Benchmark for alpha-NaNH2 (Fddd)

### Density
| source | value | notes |
|---|---|---|
| PBEsol | 1.438 g/cm³ | calculated |
| r2SCAN | 1.44 g/cm³ | calculated |
| expt. | 1.39 g/cm³ | 298 K |
| expt. | 1.37 g/cm³ | - |
| expt. | 1.35 g/cm³ | - |
| expt. | 1.4 g/cm³ | - |

### Formation energy
| source | value | notes |
|---|---|---|
| PET-OMAD-S (machine-learned potential) | -0.409 eV/atom | calculated |
| PBEsol | -0.396 eV/atom | calculated |
| r2SCAN | -0.415 eV/atom | calculated |
| expt. | -28.4 kcal/mol, or -0.308 eV/atom | formation enthalpy, 298 K |

### Volume
| source | value | notes |
|---|---|---|
| PBEsol | 11.12 Å³/atom | calculated |
| PBEsol+D3(BJ) | 10.01 Å³/atom | calculated |
| PET-OMAD-S (machine-learned potential) | 11.38 Å³/atom | calculated |
| r2SCAN | 11.25 Å³/atom | calculated |
| expt. | 11.79 Å³/atom | diffraction |